Computed values

According to r²SCAN, the (103) surface of LaCu2Ga8 [I4/mmm] has a surface energy of 0.95 J/m^2.

At the r²SCAN level, tetragonal Be₂GeP₄Sn [#121] shows a formation energy of -0.31 eV atom⁻¹.

At the r²SCAN level, orthorhombic La4310 [#64] shows a volume of 12.2 Å³ per atom. When it is measured, the volume is 12.16 Å³/atom (diffraction).

According to r²SCAN, tetragonal N₃Zr₄ [#123] has a formation energy of -1.66 eV atom⁻¹.